In experiments on CsSe2Yb (P63/mmc), the volume is 30.84 Å³/atom (153 K, diffraction). With PBEsol, we obtain for CsSe2Yb (P63/mmc) a volume per atom of 30 Å3/atom. With r2SCAN, we obtain for HgTe (mercury(II) telluride) (P63/mmc) (at 4 GPa) a Fermi velocity averaged over the Fermi surface of 2.792 10⁵ m/s. Calculations on MgInSnSb (P4mm) (+1.5% uniaxial strain along [001]) with PET-MAD-S 1.6 (machine-learned potential) yield a volume per atom of 26 Å3/atom. Calculations on GaHgVZn (I4/mmm) with HSE06 yield a theoretical VBM–CBM gap of 0.0 eV. With r2SCAN, we obtain for Au2Pb2ScY (P3m1) a formation energy from the elements of -0.7 eV/atom. With LDA, we obtain for IrTe3Y4 (Cmmm) an average DOS within approximately ±0.2 eV of the Fermi level of 0.652 states/eV per atom. Calculations on Ba2Sc2O5 (P4/mmm) with HLE16 yield an effective mass of electrons of 0.93 mₑ. Calculations on Ag2BeGeTe4 (Ama2) with PET-MAD-S 1.6 (machine-learned potential) yield a lowest Γ-point phonon frequency excluding acoustic modes (imaginary reported as negative) of 24.96 1/cm. Calculations on Mn3Ta5 (P4/mmm) with PET-OMat-S (machine-learned potential) yield a formation energy from the elements of -0.2 eV/atom. With rVV10, we obtain for AsBrC (R3m) a volume per atom of 28 Å3/atom. Calculations on AlLaO8Ta2 (I-4) with r2SCAN yield an effective mass of electrons of 1.64 mₑ. Calculations on In2Ru8Sc5Zr (P2/m) with r2SCAN yield a volume per atom of 16 Å3/atom. With PBEsol, we obtain for As2BrClSr4 (P1) (remark: doubtful: it relaxed to a cell whose proportions differ from the given one's by over 8%) a hole effective mass m_h* harmonically averaged over directions of 0.549 mₑ and an energy difference ΔE with respect to the P2/m ordered configuration of -0.530 meV per atom. Calculations on Al4As3GaSb2 (I-4m2) with PBEsol yield a B_0 of 64 GPa. With r2SCAN, we obtain for Cu7Ni5 (P3m1) (at 1.5 GPa) a theoretical VBM–CBM gap of 0.0 eV. With PBEsol, we obtain for MoPt2 (Immm) a theoretical VBM–CBM gap of 0.0 eV. With rev-vdW-DF2, we obtain for TiSe2 (titanium(IV) selenide) (P63mc) (at 3 GPa) (remark: doubtful: the average over energy may be far from the value at the Fermi level itself, and can even change the other way) an average DOS within approximately ±0.2 eV of the Fermi level of 0.357 states/eV per atom. Calculations on Ni2Sc2Zn (Immm) (at 6 GPa) with PBEsol+DMFT yield a largest long-lived d-shell local moment in the paramagnetic state of 0.000 μ_B, a largest instantaneous d-shell magnetic moment of 0.984 μ_B and a ratio of the quasiparticle effective mass to the band mass of 1.072. Calculations on C16H12N2O8PtS4 (P-1) (at 4 GPa) with HISS+SOC yield a theoretical VBM–CBM gap of 2.2 eV. With mBJ, we obtain for HfO6SrTe (P312) (remark: doubtful) a hole effective mass m_h* harmonically averaged over directions of 7.518 mₑ. With r2SCAN, we obtain for AuCu3Mg2 (R-3m) a volume per atom of 15 Å3/atom. When unstrained CrSi (P213) is measured, the volume is 12.33 Å³/atom (diffraction). Calculations on CrSi (chromium monosilicide) (P21/c) (-2% uniaxial strain along [100]) with r2SCAN yield a volume per atom of 12 Å3/atom. Calculations on CeCoNiAs2 (P4/nmm) (-2.4% uniaxial strain along [110]) with PBEsol yield a volume per atom of 15 Å3/atom. Calculations on AlCu2InO4 (P2/m) (-0.5% biaxial strain in the (100) plane) with SevenNet-l3i5 (machine-learned potential) yield an E_strained − E_unstrained of 0.412 meV per atom and an average in-plane stress (tensile positive) of -1.076 GPa.